{"compound": "SrAgP", "space_group": "P-6m2, No. 187", "system": "keeping the SrPdP lattice", "method": "mBEEF", "average DOS within approximately ±0.2 eV of the Fermi level [states/eV per atom]": 0.300, "avg. Fermi velocity vF [10⁵ m/s]": 3.879}
{"compound": "Na5LiCl3Br3", "space_group": "P1, No. 1", "method": "GGA-PBEsol", "formation energy [eV/atom]": -1.7}
{"compound": "NaBSiS4", "space_group": "I-4, No. 82", "method": "SevenNet-l3i5 (machine-learned potential)", "formation energy [eV/atom]": -0.7}
{"compound": "W6AlSi", "space_group": "Pm-3, No. 200", "method": "GGA-PBEsol", "cell volume per atom [Å3/atom]": 15}
{"compound": "NbPt2S5Se", "space_group": "P3m1, No. 156", "method": "TM", "average DOS within approximately ±0.2 eV of the Fermi level [states/eV per atom]": 0.270}
{"compound": "ScIrPtSn", "space_group": "I-4m2, No. 119", "method": "OFR2", "formation energy [eV/atom]": -0.8}
{"compound": "P2Te2O7", "space_group": "C2/m, No. 12", "method": "BEEF-vdW", "average electron effective mass [mₑ]": 0.97}
{"compound": "Ba2CN2I2", "space_group": "C2/m, No. 12", "method": "GGA-PBEsol", "bulk modulus B0 [GPa]": 31}
{"compound": "GaB3AsBi3", "space_group": "Cm", "method": "PET-OMAD-S (machine-learned potential)", "modulus of rigidity (Hill average) [GPa]": 43.78, "Young's modulus (Voigt–Reuss–Hill average) [GPa]": 109.7, "maximum zone-centre vibrational frequency of the computational cell [cm⁻¹]": 575.3, "energy relative to the composition-weighted average of Ga4AsBi3 and B4AsBi3 in their I-42m forms [meV per atom]": 69.10, "Poisson's ratio (Voigt–Reuss–Hill average)": 0.253, "longitudinal wave velocity of the polycrystalline aggregate [km/s]": 4.054}
{"compound": "Ca2MgNBi", "space_group": "P4/mmm, No. 123", "method": "DFT-LDA", "cell volume per atom [Å3/atom]": 20}
{"compound": "NiTi", "space_group": "P2_1/m, No. 11", "method": "HISS", "cell volume per atom [Å3/atom]": 13, "measured": "volume = 13.64 Å³/atom (diffraction)"}
{"compound": "InGa3PSb2As", "space_group": "Pmm2", "method": "vdW-DF3-opt1", "formation energy [eV/atom]": -0.2}
{"compound": "IrWO4", "space_group": "I41md", "method": "r2SCAN+SOC", "average DOS within approximately ±0.4 eV of the Fermi level [states/eV per atom]": 0.138, "maximum local spin moment [μ_B]": 0.858, "maximum on-site orbital magnetic moment (absolute value) [μ_B]": 0.145}
{"compound": "BaTaNbO6", "space_group": "Cm", "method": "r²SCAN", "cell volume per atom [Å3/atom]": 16}
{"compound": "Mg2GaGe", "space_group": "Amm2", "method": "PET-MAD-S 1.6 (machine-learned potential)", "modulus of rigidity (Hill average) [GPa]": 32.38, "Young's modulus (Voigt–Reuss–Hill average) [GPa]": 81.67, "Poisson's ratio (Voigt–Reuss–Hill average)": 0.261, "longitudinal wave velocity of the polycrystalline aggregate [km/s]": 4.974, "transverse sound velocity vt of the polycrystalline aggregate [km/s]": 2.829, "elastic Debye temperature θD [K]": 347.3}
{"compound": "AuAg3", "space_group": "P-6m2", "method": "DFT-LDA", "average DOS within approximately ±0.2 eV of the Fermi level [states/eV per atom]": 0.288, "avg. Fermi velocity vF [10⁵ m/s]": 12.47}
{"compound": "Y3BiO2S4", "space_group": "Cm, No. 8", "method": "GGA-PBEsol", "bulk modulus B0 [GPa]": 93}
{"compound": "Cs2PtF4Cl2", "space_group": "I4/mmm", "system": "-2% uniaxial strain along [001]", "method": "r²SCAN", "unit cell dimension a [Å]": 7.074, "cell length c [Å]": 8.143, "crystal density [g cm⁻³]": 4.954, "average nearest-neighbor distance ⟨dNN⟩ [Å]": 2.329, "shortest bond length from Cl to its first coordination sphere [Å]": 2.315, "first-shell Cl bond distance (max.) [Å]": 2.315}
{"compound": "MoPd4", "space_group": "I4/m, No. 87", "method": "SevenNet-l3i5 (machine-learned potential)", "remark": "without LO-TO splitting", "highest phonon wavenumber at q = 0 (without LO–TO splitting) [cm⁻¹]": 189}
{"compound": "reidite (ZrSiO4)", "method": "HSE", "remark": "without LO-TO splitting", "highest phonon wavenumber at q = 0 (without LO–TO splitting) [cm⁻¹]": 896, "measured": "highest zone-centre phonon = 887 cm⁻¹ (298 K, Raman)"}
{"compound": "AlNbO4", "space_group": "I4_1md, No. 109", "method": "r²SCAN", "bulk modulus B0 [GPa]": 230}
{"compound": "YScW10", "space_group": "C2/m, No. 12", "method": "GGA-PBEsol", "average DOS within approximately ±0.4 eV of the Fermi level [states/eV per atom]": 0.651, "modulus of rigidity (Hill average) [GPa]": 105.4, "Young's modulus (Voigt–Reuss–Hill average) [GPa]": 275.6, "maximum zone-centre vibrational frequency of the computational cell [cm⁻¹]": 296.4, "energy relative to the composition-weighted average of ScW5 and YW5 in their Cmmm forms [meV per atom]": 3.742, "Poisson's ratio (Voigt–Reuss–Hill average)": 0.308}
{"compound": "La2NiCu", "space_group": "Amm2, No. 38", "system": "keeping the La2PdCu lattice", "method": "HSE", "average DOS within approximately ±0.2 eV of the Fermi level [states/eV per atom]": 0.798, "avg. Fermi velocity vF [10⁵ m/s]": 3.421}
{"compound": "SrGeCl", "space_group": "R-3m, No. 166", "method": "r²SCAN", "cell volume per atom [Å3/atom]": 29}
{"compound": "In3Ga2P2As3", "space_group": "R3m", "method": "PBEsol0", "computed band gap Eg [eV]": 1.4}
{"compound": "CuHg2AlSe2S2", "space_group": "Fmm2, No. 42", "method": "DFT-LDA", "remark": "doubtful: it includes the strain energy of another functional's geometry", "energy relative to the composition-weighted average of CuHg2AlS4 and CuHg2AlSe4 in their I-42m forms [meV per atom]": 6.744}
{"compound": "CoCu5", "space_group": "P4/mmm, No. 123", "system": "+0.75% strain applied along the [001] axis", "method": "optB88-vdW", "average DOS within approximately ±0.2 eV of the Fermi level [states/eV per atom]": 0.573, "spin polarization near EF [%]": -47.60, "maximum local spin moment [μ_B]": 1.580}
{"compound": "AgHgBiF6", "space_group": "P3", "method": "SevenNet-l3i5 (machine-learned potential)", "remark": "without LO-TO splitting", "highest phonon wavenumber at q = 0 (without LO–TO splitting) [cm⁻¹]": 376}
{"compound": "Mg2ZnCd3S2Se4", "space_group": "P1", "method": "r2SCAN+SOC", "mh* (harmonic average over directions) [mₑ]": 0.486}
{"compound": "NaAgO", "space_group": "Cmme, No. 67", "method": "GGA-PBEsol", "cell volume per atom [Å3/atom]": 15, "measured": "NaAgO (I-4m2): volume = 17.37 Å³/atom (diffraction)"}
{"compound": "Ga2AlBSb4", "space_group": "P-42m, No. 111", "method": "PET-OMat-S (machine-learned potential)", "wavenumber of the lowest-lying optical phonon at the Brillouin zone centre (negative if imaginary) [cm⁻¹]": 54.17}
{"compound": "In3Al2PSb4", "space_group": "R3m, No. 160", "system": "under biaxial strain of +3% in the (0001) plane", "method": "GGA-PBEsol", "cell volume per atom [Å3/atom]": 32}